DFT results

Ca$_2$ZrO$_4$ (Pbca) | DFT-r2SCAN | G 64 GPa | E 165 GPa
AgZnGaS$_3$ (Cm) | DFT-r2SCAN | formation energy -0.73 eV/atom
PdIr$_2$F$_9$ (P321), temperature: 300 | Boltzmann equation in PET-OMat, on a structure that the potential relaxed and DFT didn't (remark: without scattering by electrons or spins) | b-axis lattice thermal conductivity at room temperature (machine-learned interatomic potential, phonon BTE) 1.84 W/m·K | lattice thermal conductivity along the c axis at room temperature (BTE, MLIP) 3.04 W/m·K
InZrS$_2$ (P$\bar{3}$m1) | r²SCAN+rVV10 | average volume per atom 22.7 Å³ per atom
pilsenite (Bi$_4$Te$_3$) (R$\bar{3}$m) | r²SCAN+rVV10, with independent particles | k (film, λ = 193 nm) 1.15 | film refractive index at 193 nm 1.25
alpha-gallium germanium telluride, start: r²SCAN | GW (G0W0@r²SCAN) | calculated band-gap energy 1.11 eV
PbSb$_2$Te$_4$ (R$\bar{3}$m) | DFT-HSE06 | calculated band-gap energy 0.61 eV
(112) BaZn$_2$Ge$_2$ surface (I4/mmm) | DFT-r2SCAN | vacuum work function 3.67 eV
Ho$_2$CuS (Cmcm) | Boltzmann equation in the hybrid HSE06 | κ$_C$/(κ$_P$ + κ$_C$) at room temperature (phonon BTE, HSE06) 1.33 % | mean relative phonon linewidth at room temperature (BTE, HSE06) 0.90 %
Eu2GeS4 (P21) | DFT-r2SCAN | average volume per atom 24.5 Å³ per atom [expt.: Eu2GeS4 (P21/m): volume = 24.56 Å³/atom (diffraction)]
strontium tellurate (P2$_1$/c) | G0W0@r²SCAN, before the exciton | calculated QP gap E$_g$ (G₀W₀, no e–h interaction) 5.45 eV
Sb(N$_3$)Cl$_4$ (P2$_1$/c) | r²SCAN+rVV10 | formation energy -0.30 eV/atom
Ca$_3$MgO$_4$ (Cmmm) | DFT-HSE06 | calculated minimum direct band gap 5.67 eV
CaSmGa$_2$Al$_2$ (Imm2) | anisotropic Eliashberg theory in r²SCAN | Tc within anisotropic Migdal-Eliashberg theory at the r2SCAN level 1.7 K
Li$_2$MnCrO$_4$ (C2/m) | DFT-r2SCAN | average volume per atom 8.9 Å³ per atom
HgGa$_4$P$_4$Se (Cm) | MPB, on r²SCAN with the gap of HSE06 | minimum pitch between two waveguides at 1550 nm 1169 nm
BaRh$_2$Ga$_2$ (Fddd) | DFT-r2SCAN | average volume per atom 21.5 Å³ per atom
La$_3$YSe$_6$ (R$\bar{3}$) | Boltzmann equation in r²SCAN+rVV10 | Wigner coherence term as a fraction of the total lattice thermal conductivity at room temperature (r2SCAN, Boltzmann transport) 11.39 % | r2SCAN Boltzmann-transport lattice thermal conductivity anisotropy (highest/lowest direction) at room temperature 1.29 | r2SCAN BTE phonon thermal conductivity κ$_{ph}$ in the direction of poorest heat conduction at room temperature 1.79 W/m·K | mean fractional phonon linewidth at room temperature from r²SCAN Boltzmann transport calculations 1.47 % | mean phonon thermal conductivity κ$_{ph}$ at room temperature calculated using r2SCAN with van der Waals corrections 2.13 W/m·K
SrTi$_2$O$_5$ (Pnma), gap: own, wavelength: 589, thickness: 500 | r²SCAN with independent particles and r²SCANh's gap | polarization-dependent absorption edge shift 0.28 eV | α(589 nm) 0.00 per μm | theoretical maximum solar cell efficiency for a film 500 nm thick 0.0 % | ε$_∞$ (IPA) 4.19 | constringence 27.3
Y$_3$ZrN$_4$ (Cmmm) | phonons alone in r²SCAN, at 300 K | electron λ$_{mfp}$ (300 K, r2SCAN, any SOC correction applied) 12.2 nm | ρ$_{ph}$(300 K) from r2SCAN with any SOC correction 16.48 μΩ·cm
KSc$_3$Se$_4$ (P6$_3$/mmc) | linear response in r²SCAN | electron-phonon interaction constant λ 0.60
beta-Nb2N (P-31m), (21-31) surface | DFT-PBEsol | surface energy σ 2.86 J/m2
CaPtGa (Pnma) | the Boltzmann equation for a metal (on r²SCAN's electron-phonon coupling, with PBEsol's spin-orbit correction) | electron λ$_{mfp}$ (300 K, r2SCAN, any SOC correction applied) 4.8 nm | ρ$_{ph}$(300 K) from r2SCAN with any SOC correction 42.26 μΩ·cm | line resistivity at 8 nm linewidth and 300 K (square cross-section, r2SCAN with any spin-orbit coupling correction) 37.9 μΩ·cm | electron transport relaxation time τ$_{tr}$ at room temperature (Drude model, r2SCAN, incl. any SOC correction) 8.7 fs | electrical resistivity anisotropy ratio (max/min) 3.01 | smallest principal value of the phonon-limited resistivity tensor at room temperature 27.25 μΩ·cm
Hf$_3$SnO$_8$ (P$\bar{1}$) | DFT-HSE06 | calculated minimum direct band gap 5.05 eV
La3CuSnSe7 (P6_3, no. 173) | perturbation theory (r²SCAN) | clamped-ion permittivity ε$_∞$ used for AMSET transport calculations 8.1
LiAlSi$_2$O$_6$ (C2/c) | DFT-r2SCAN | bulk modulus 147 GPa [expt.: bulk modulus = 144 GPa (spodumene HT-C2/c)]
thortveitite-type indium disilicate | DFT-HSE06 | electron complexity factor (HSE06) 1 | smallest principal electron effective mass (HSE06) 0.37 m_0 | maximum eigenvalue of the electron effective mass tensor at the HSE06 level 0.43 m_0 | assured n-type complexity factor calculated with the HSE06 hybrid functional 1 | assured DOS mass m$_d$* for electrons from HSE06 0.39 m_0 | HSE06 minimum same-k energy spacing from the lowest conduction band to the next near the conduction band minimum (up to 5 eV) 3.53 eV
MgHg$_2$CdTe$_4$ (I$\bar{4}$2m) | G0W0@r²SCAN | electron energy at the onset of rapid impact ionization from G0W0 5.74 eV | calculated E$_g$ (G0W0, as used in the ionization rates) 1.21 eV | hole energy at the onset of rapid impact ionization from G₀W₀ 3.6 eV | G_0W_0 lifetime τ$_e$ at E − E$_{CBM}$ = 15 eV 0.55 fs
MgV$_2$O$_5$ (Cmcm) | DFT-HSE06 (remark: without scattering by spins) | κ$_{lat}$ (a axis, 300 K, HSE06 BTE) 8.58 W/m·K | κ$_{ph}$,b (300 K, HSE06 BTE) 5.19 W/m·K | κ$_L$ along c at room temperature (HSE06, phonon BTE) 6.44 W/m·K | mean phonon thermal conductivity κ$_{ph}$ at room temperature for isotopically pure material (Boltzmann transport, HSE06) 6.76 W/m·K | κ$_{ph}$ at room temperature along the most thermally conductive direction, from the BTE at the HSE06 level 8.58 W/m·K
beta-arsenic tritelluride (R$\bar{3}$m) | strained cells' levels (r²SCAN, without spin-orbit coupling) | CBM deformation potential E$_{def}$ 3.1 eV
barium disulfide (C2/c) | HSE06, with r²SCAN's spin-orbit correction | calculated photodiode band gap 2.70 eV
Ni$_4$Ta$_2$O$_9$ (P$\bar{3}$c1) | r²SCAN+U | magnetic moment 0.00 μ_B/atom